Simulation summary

Within PBEsol, orthorhombic intermetallic Fe2Co3PdNi2 (Cmmm) is found to have an average volume per atom of 11.2 Å³ per atom.

monoclinic hafnium titanium rhodium silicide Hf3TiRh4Si4 (Pm) was studied in PBEsol, where its average volume per atom equals 15.1 Å³ per atom.

Within SevenNet-0 (machine-learned potential), Hf2GeSiO8 (I-4) (+1% biaxial strain in the (001) plane) is found to have an average volume per atom of 10.3 Å³ per atom.

Within r²SCAN+D3(BJ), monoclinic HfZr3S3Se5 (Cm) (under 4 GPa) is found to have an average volume per atom of 22.3 Å³ per atom.

triclinic C16H48Ge4Tl2P2 (P-1) was studied in r²SCAN+rVV10, where its average volume per atom equals 10.2 Å³ per atom.

monoclinic C4H7BrINS2 (Cc) (uniaxially strained by -4.5% along [100]) was studied in HSE06+D3, where its average volume per atom equals 14.5 Å³ per atom. As measured, unstrained C4H7BrINS2 (Cc) has a volume of 14.56 Å³/atom (293 K, diffraction).

BeHg4Se3S2 (Imm2) (at 4 GPa) was studied in PET-OMat-S (machine-learned potential), where its average volume per atom equals 24.4 Å³ per atom.

Within LDA, rhombohedral CBrN (R3m) is found to have an average volume per atom of 19.7 Å³ per atom.